| Compound | Space group | Case | Functional | Remark | Result | lab value |
|---|---|---|---|---|---|---|
| Ca2Fe2Pb2C | No. 12 | (001) in-plane biaxial strain of -4.5% | MGGAC | - | DOS near EF (about ±0.2 eV) 0.578 states/eV per atom | - |
| YRu2Cd3 | P6/mmm | - | DFT (PBEsol) | - | DOS near EF (about ±0.2 eV) 0.998 states/eV per atom | - |
| LaPtGa2 | Cmmm | -3% biaxial strain in the (010) plane | DFT (PBEsol) | - | DOS near EF (about ±0.2 eV) 0.559 states/eV per atom; energy difference ΔE with respect to the unstrained lattice 23.33 meV per atom; average in-plane stress (σxx + σyy)/2 (tensile > 0) -5.998 GPa | - |
| Cr2Ir2CoNi | No. 6 | - | WC | - | DOS near EF (about ±0.2 eV) 0.982 states/eV per atom | - |
| Pb2FeTaO6 | P4/mmm | -1.2% biaxial strain in the (110) plane | r2SCAN+SOC | not the ground state | DOS near EF (about ±0.2 eV) 0.100 states/eV per atom; largest atomic spin magnetic moment 4.075 μB; maximum absolute local orbital moment 0.026 μB | unstrained Pb2FeTaO6 (alloy, R3m): ordered moment 3.08 μB (for Fe, 10 K, neutron powder diffraction) |
| Ag3Cu2NiBi2 | No. 160 | lattice parameters set to Ag3Cu2NiSn2 values | DFT-LDA | - | DOS near EF (about ±0.2 eV) 0.242 states/eV per atom | - |
| SnTe3 | No. 123 | - | DFT-LDA | doubtful | DOS near EF (about ±0.2 eV) 0.513 states/eV per atom; ⟨vF⟩ 9.468 10⁵ m/s | - |
| Ti4PdCu | No. 123 | - | revTPSS | - | DOS near EF (about ±0.2 eV) 0.571 states/eV per atom | - |
| Hf3Ru3GeSi2 | No. 189 | - | DFT (PBEsol) | - | DOS near EF (about ±0.2 eV) 0.433 states/eV per atom; Hill-averaged shear modulus GH 108.1 GPa; VRH-averaged elastic modulus E 277.3 GPa; C11 356.7 GPa; C12 130.5 GPa; C13 160.5 GPa | - |
| TaWMo2C4 | P3m1 | -1% biaxial strain in the (0001) plane | DFT-LDA | - | DOS near EF (about ±0.2 eV) 0.345 states/eV per atom | - |
| TlGeTe3 | No. 11 | 1.5 GPa | DFT (PBEsol) | doubtful: the cells may differ in a second way, such as a distortion that only some of them made, so their differences needn't come from the stated change | DOS near EF (about ±0.2 eV) 0.375 states/eV per atom | - |
| Lu4AuCu2Ga | R-3m | on the lattice of Sc4AuCu2Ga | r2SCAN meta-GGA | - | DOS near EF (about ±0.2 eV) 0.537 states/eV per atom; Hill-averaged shear modulus GH 50.35 GPa; VRH-averaged elastic modulus E 134.9 GPa; C11 220.3 GPa; C12 105.9 GPa; C13 94.06 GPa | - |